crystal & symmetry & system & theory & remark & highest zone-center phonon [cm-1] & lab value \\
\hline
TiNiCuAl & F-43m, cubic & ε_biax = +1% in the (001) plane & r²SCAN & without LO-TO splitting & 324 & - \\
Rb2LuGaBr6 & R-3, rhombohedral & - & r²SCAN & without LO-TO splitting & 172 & - \\
BeAg2GeTe4 & I-42m & - & r²SCAN & without LO-TO splitting & 435 & - \\
Sr3SeTe2 & P-3m1, trigonal & - & PET-OMAD-S (machine-learned potential) & without LO-TO splitting & 164 & - \\
ScMnAsO & P4/nmm & +1% biaxial strain in the (001) plane, other dimensions held & HSE06 & without LO-TO splitting & 475 & - \\
Rb2TlGaSe6 & Cm, monoclinic & in the K2TlGaSe6 lattice & r²SCAN & without LO-TO splitting & 207 & - \\
CsMgSb & P4/nmm & - & PET-OMAD-S (machine-learned potential) & without LO-TO splitting & 248 & - \\
In2GaBBi2Sb2 & Pmm2 & - & r²SCAN & without LO-TO splitting & 475 & - \\
Ga2AlBAs4 & P3m1, trigonal & in the Ga2AlBP4 lattice & PET-OMat-S (machine-learned potential) & without LO-TO splitting & 655 & - \\
PbCdSn2Se4 & P2/m, monoclinic & +1.5% axial strain in the [100] direction & PET-MAD-S 1.6 (machine-learned potential) & without LO-TO splitting & 147 & - \\
MgRhZn & Amm2 & - & r²SCAN & without LO-TO splitting & 332 & - \\
TiSe & P-6m2, hexagonal & - & PBEsol & without LO-TO splitting & 293 & - \\
ScAlN2 & I4_1/amd, tetragonal & - & r²SCAN & without LO-TO splitting & 654 & - \\
Ca2Cu2AsSb & P-6m2, hexagonal & ε_biax = +2.4% in the (10-10) plane, all other strains zero & MACE-MPA-0 (machine-learned potential) & without LO-TO splitting & 201 & - \\
Eu2Ag6AlGa3 & P-6m2, hexagonal & - & PET-OMat-S (machine-learned potential) & without LO-TO splitting & 272 & - \\
InGa3As4 & P-4m2, tetragonal & - & PBEsol & without LO-TO splitting & 262 & - \\
Mg2GeSiN4 & I-4, tetragonal & - & PBEsol & without LO-TO splitting & 808 & - \\
SrIrGe2 & R-3m & +2.25% biaxial strain in the (0001) plane, other dimensions held & HSE12s & without LO-TO splitting & 181 & - \\
TaNb2W2Mo & Cmmm & - & PET-OMAD-S (machine-learned potential) & without LO-TO splitting & 228 & - \\
NiTiAl2 & P3m1, trigonal & - & HSE06 & without LO-TO splitting & 322 & - \\
NaCl-type BaO & - & ε_biax = +1.2% in the (001) plane & r²SCAN & without LO-TO splitting & 130 & unstrained BaO (Fm-3m): highest zone-centre phonon = 146 cm⁻¹ (infrared TO mode) \\
WNi4 & I4/m & +1.2% uniaxial strain along [110] & MEAM (force field) & without LO-TO splitting & 305 & - \\
ScPb & Cmcm & - & HSE06 & without LO-TO splitting & 208 & - \\
Ge5S2Se3 & I4/mmm, tetragonal & - & rev-vdW-DF2 & without LO-TO splitting & 204 & - \\
Hf2Pd & I4/mmm, tetragonal & - & MACE-MPA-0 (machine-learned potential) & without LO-TO splitting & 169 & - \\
W3As4 & I4/mmm, tetragonal & - & r²SCAN & without LO-TO splitting & 238 & - \\
YNbO4 & I4_1/amd, tetragonal & +3% [100]/[001] shear strain & r²SCAN & without LO-TO splitting & 908 & unstrained YNbO4 (M fergusonite (monoclinic), C2/c): highest zone-centre phonon = 815 cm⁻¹ (powder, Raman-active modes only, Raman spectroscopy) \\
Pb2MgSSe2 & Imm2, orthorhombic & +1.5% axial strain in the [100] direction & r²SCAN & without LO-TO splitting & 210 & - \\
Hf5Pd & P4/mmm, tetragonal & - & MACE-MPA-0 (machine-learned potential) & without LO-TO splitting & 142 & - \\
In2GaAl2Sb5 & R3m & - & r²SCAN & without LO-TO splitting & 322 & - \\
CaO & P6_3/mmc, hexagonal & - & PBEsol & without LO-TO splitting & 381 & CaO (Fm-3m): highest zone-centre phonon = 295 cm⁻¹ (infrared dielectric response) \\
Nb2IrPt5 & I4/mmm, tetragonal & -1% axial strain in the [100] direction & PBEsol & without LO-TO splitting & 179 & - \\